Computed values

LuCu2Si [Cmcm], +2% biaxial strain in the (100) plane
functional: DFT (PBEsol)
density of states within about 0.2 eV of the Fermi energy: 0.388 states/eV per atom
ΔE vs. the undeformed cell: 6.276 meV/atom
mean in-plane normal stress in the tension-positive convention: 3.524 GPa

Fe2B [I4/mcm], 120° spin spiral
functional: DFT-LDA
density of states within about 0.4 eV of the Fermi energy: 1.324 states/eV per atom
largest atomic spin magnetic moment: 0.822 Bohr magnetons
energy relative to the FM-initialized state: 54.86 meV per Fe atom
measured: Fe2B (tetragonal CuAl2-type, I4/mcm): ordered moment 1.9 μB (for Fe)

Nb8Mo6FeNi [Fmmm], at 6 GPa
functional: PET-MAD-S 1.6 (machine-learned potential)
average volume per atom: 15.6 Å³/atom

Ge7SSe5Te [R3m]
functional: DFT (PBEsol)
remark: doubtful: it relaxed to a cell whose proportions differ from the given one's by over 8%
average volume per atom: 22.1 Å³/atom

BeCdHg4Zn2Te8 [Cm]
functional: r2SCAN meta-GGA
unit-cell edge length a: 30.53 Å
lattice constant b: 4.465 Å
lattice parameter c: 7.756 Å
ρ_calc: 6.737 g cm⁻³
average nearest-neighbor distance: 2.698 Å
conventional-cell β: 104.6 degrees

Ag3CuS2 [I41/a], +1.6% biaxial strain in the (001) plane
functional: r2SCAN meta-GGA
electron effective mass m*: 0.44 m_0

TaW2S2Se4 [P3m1], at 4 GPa
functional: DFT-LDA
density of states within about 0.2 eV of the Fermi energy: 0.309 states/eV per atom

ScNi2TaO6 [R3]
functional: MGGAC
electron effective mass m*: 3.42 m_0